orthorhombic TaW2 (Fmmm), -2.4% [001] uniaxial strain by EAM (force field) -> cell volume per atom 16.3 A^3/atom
NaCl-type stannous sulfide by LDA -> cell volume per atom 23.1 A^3/atom; vs measured: volume 24.39 Å³/atom (diffraction)
B2 rhodium aluminide (Pm-3m), under 12 GPa pressure by rSCAN -> cell volume per atom 12.7 A^3/atom
HgTaO3 (Pm-3m) by vdW-DF -> cell volume per atom 13.4 A^3/atom
monoclinic SnSi3Ge4 (Cm), 38% unlike-species pairs, Cm ordering by PBE -> cell volume per atom 23.8 A^3/atom
hexagonal molybdenum monophosphide (P-6m2), -1.6% [0001] uniaxial strain by SevenNet-0 (machine-learned potential) -> cell volume per atom 14.6 A^3/atom; vs measured: unstrained MoP (P-6m2): volume 14.35 Å³/atom (diffraction)
monoclinic silicon(IV) oxide (C2/c) by Vashishta (force field) -> cell volume per atom 14.3 A^3/atom; vs measured: volume 17.22 Å³/atom (diffraction)
wurtzite indium monophosphide by r2SCAN -> cell volume per atom 25.7 A^3/atom; vs measured: InP (F-43m): volume 25.03 Å³/atom (diffraction)
Cu2Ga2HfSnO8 (Imm2) by r2SCAN -> cell volume per atom 11.6 A^3/atom
cubic Au4In5Ga3 (P-43m) by MACE-MPA-0 (machine-learned potential) -> cell volume per atom 23.2 A^3/atom
tetragonal Hf3SnO8 (P-4m2), under 6 GPa pressure by r2SCAN -> cell volume per atom 10.8 A^3/atom
rhombohedral Al2PSb (R3m), under 0.5 GPa pressure by PBE+D3 -> cell volume per atom 24.6 A^3/atom